| formula | symmetry | system | method | remark | calculated band gap [eV] | measured |
|---|---|---|---|---|---|---|
| orthorhombic CdCaAsCl | #25 | at 1 GPa | HSE06@PBE | - | 0.30 | - |
| orthorhombic GaInSe$_2$ | #23 | - | MS2 | doubtful: the gap is so narrow that the bands may be crossed or inverted | 0.11 | - |
| trigonal GaAlN$_2$ | #156 | -3% biaxial strain in the (11-20) plane | HSE06@PBE | - | 4.46 | - |
| tetragonal Pb$_2$KRbCl$_6$ | #123 | - | hybrid DFT (HSE06) | - | 2.34 | - |
| t-hafnium(IV) oxide | - | - | SCAN | - | 5.29 | HfO2 (amorphous): band gap 5.7 eV (electron energy loss spectroscopy) |
| monoclinic SbGaAs$_2$ | #8 | - | DFT (PBE) | - | 0.00 | - |
| ZrTiO4 | P-4m2 | at 8 GPa | PBE0 | - | 4.63 | ZrTiO4 (alloy, Pbcn) at ambient pressure: band gap 3.65 eV (diffuse reflectance at room temperature) |
| cubic Ga$_2$PSb | #216 | - | HSEsol | - | 0.00 | - |
| LaYO3 | P3m1 | - | DFT (PBE) | - | 4.04 | - |
| trigonal GaIn$_3$Sb$_2$As$_2$ | #156 | - | PBE0 | - | 0.00 | - |
| orthorhombic PbIn$_2$P$_2$ | #63 | - | revTPSS | - | 0.00 | - |
| monoclinic Sn$_3$Si$_2$GeO$_{12}$ | #3 | at 5 GPa | HSE06@PBE | - | 3.72 | - |
| trigonal ZnCdSSe | #156 | +2% biaxial strain in the (0001) plane, other dimensions held | HSE06@PBE | - | 1.41 | Cd0.5Zn0.5S0.5Se0.5 (wurtzite, P63mc): band gap 2.45 eV (film, 300 K, optical transmission) |
| rock-salt magnesium telluride | - | - | DFT (r2SCAN) | - | 0.99 | MgTe (phase not stated): band gap 3.5 eV (approximate value) |
| orthorhombic SnGeO$_4$ | #65 | +3% uniaxial strain along [001], other dimensions held | DFT-LDA | - | 0.49 | - |
| rhombohedral AlGaSc$_2$O$_6$ | #146 | - | GW (G0W0 from PBE) | - | 6.82 | - |
| orthorhombic Cd$_2$SSe | #31 | +1.2% shear strain between [100] and [010] | PBE0 | - | 2.42 | - |
| hexagonal Ge$_3$Hf$_3$N$_8$ | #174 | - | DFT (PBEsol) | - | 1.28 | - |
| trigonal PbGe$_2$SnTe$_5$ | #156 | at 2 GPa | vdW-DF | - | 0.00 | - |
| BaSrTi2O6 | P4/mmm | P4/mmm order with 33% unlike pairs | HSEsol | - | 3.04 | BaSrTi2O6 (alloy, Pm-3m): band gap 3.46 eV (film, optical absorption edge) |
| orthorhombic titanium disilicide | #71 | - | WC | - | 0.00 | TiSi2 (face-centred orthorhombic, Fddd): band gap 0 eV (a metal, no gap) |
| cubic trimagnesium diphosphide | #224 | on the lattice of Mg3As2 | HSE06@PBE | - | 1.69 | unstrained Mg3P2 (Ia-3): band gap 1.6 eV (approximate value) |
| InAlSb2 | P3m1 | - | GW (G0W0 from PBE) | - | 0.94 | - |
| trigonal tungsten hemicarbide | #164 | on the lattice of Ta2C | DFT (PBEsol) | - | 0.00 | unstrained W2C (hexagonal): band gap 0 eV (a metal, no gap) |